Simulation summary

Q: What does HSE06 give for SrMgZn2H7F (Amm2)?
A: The average volume per atom is 11.3 A^3/atom.

Q: What does GGA-PBEsol give for SiWCN (P3m1, #156)?
A: The average volume per atom is 10.8 A^3/atom.

Task: estimate the GGA-PBEsol result for CdBe4SSe4 (I-4m2, #119).
Answer: average volume per atom 18.2 A^3/atom

Q: What does r²SCAN give for Ge5Si3 (Cm, #8)?
A: The average volume per atom is 21.7 A^3/atom.

Q: What does TPSSh give for MgInIBrCl (Pmmm, #47)?
A: The average volume per atom is 30.5 A^3/atom.

Q: What does HSE06 give for Ga3BNSb3 (Cm, #8)?
A: The average volume per atom is 21.7 A^3/atom.

Task: estimate the GGA-PBEsol result for the nickel indium antimonide Ni2In2Sb (P-3m1, #164).
Answer: average volume per atom 17.8 A^3/atom

Measurements on CaO (Fm-3m) find a volume of 13.95 Å³/atom (298 K, diffraction).
Q: What does GGA-PBEsol give for the calcium oxide CaO (P6_3/mmc, #194)?
A: The average volume per atom is 13.5 A^3/atom.

Task: estimate the r²SCAN result for intermetallic Ca2AuMg (P4/mmm, #123).
Answer: average volume per atom 26.3 A^3/atom

In the lab, TaCo3 (Pm-3m) shows a volume of 12.36 Å³/atom (diffraction).
Q: What does MACE-MPA-0 (machine-learned potential) give for intermetallic TaCo3 (I4/mmm, #139)?
A: The average volume per atom is 12.3 A^3/atom.

Task: estimate the HSE06 result for the scandium niobium selenide Sc4Nb3Se (Cmmm, #65).
Answer: average volume per atom 21.0 A^3/atom

Task: estimate the PET-MAD-S 1.6 (machine-learned potential) result for Zn4SSe2Te (Pmm2, #25).
Answer: average volume per atom 23.3 A^3/atom

In experiments on ZnO (P63mc), the volume is 11.90 Å³/atom (293 K, diffraction).
Task: estimate the HSE06 result for the zinc oxide ZnO (P3m1, #156).
Answer: average volume per atom 11.9 A^3/atom

Q: What does LDA+U give for double perovskite Ba2ErBiO6?
A: The average volume per atom is 15.2 A^3/atom.

Q: What does r²SCAN give for LaZnPO (R-3m, #166)?
A: The average volume per atom is 18.5 A^3/atom.

Task: estimate the LDA result for the indium gallium sulfide InGaS2 (R3m, #160) (under uniaxial strain of +1% in the [0001] direction).
Answer: average volume per atom 22.9 A^3/atom